Simulation summary

compound	symmetry	case	experimental value	method	result
Cu$_3$CaS$_3$	R-3	-	-	r2SCAN meta-GGA	lattice constant a 6.611 Å; lattice constant c 19.83 Å
B20 CoSi	-	Al on the Co site, 3.12% Al	-	r2SCAN meta-GGA	lattice constant a 4.398 Å; mean distance from the doped site to its 13 nearest neighbours 2.551 Å; change in volume per atom 1.066 %
double perovskite CoCa$_2$TeO$_6$	-	-	a = 5.457 Å (295 K, X-ray and neutron powder diffraction, on the paper's own axes)	HSE06 hybrid DFT	lattice constant a 5.448 Å; lattice constant b 5.607 Å; lattice constant c 9.417 Å; density 5.117 g/cm³; mean distance to the nearest neighbour 2.019 Å; β of the conventional cell 125.1 °
Al$_5$PtCo$_2$Ir$_2$	P-1	Pb on the Al site (next to 6 Al, 3 Co, 4 Ir and 1 Pt), 1 in 15	-	r2SCAN meta-GGA	lattice constant a 4.047 Å; lattice constant b 5.206 Å; lattice constant c 7.062 Å; mean distance from the doped site to its 14 nearest neighbours 2.834 Å; change in volume per atom 3.075 %
NiPt$_6$Mg$_5$	Immm	-	-	r2SCAN meta-GGA	lattice constant a 4.095 Å; lattice constant b 7.140 Å; lattice constant c 12.29 Å
chalcopyrite MgSiP2	I-42d	Re substituting for Mg, 6.25% Re	-	r2SCAN meta-GGA	lattice constant a 5.675 Å; lattice constant c 10.30 Å; mean distance from the doped site to its 4 nearest neighbours 2.325 Å; change in volume per atom -0.609 %
Li$_3$Co$_2$Hf$_3$	P-62m	-	-	r2SCAN meta-GGA	lattice constant a 7.042 Å; lattice constant c 3.109 Å; density 8.382 g/cm³; mean distance to the nearest neighbour 2.587 Å; mean distance from Hf to its 12 nearest neighbours 2.903 Å
GaInYLa	F-43m	-	-	r2SCAN meta-GGA	lattice constant a 7.544 Å; density 6.379 g/cm³; mean distance to the nearest neighbour 3.267 Å; shortest distance between two atoms 3.267 Å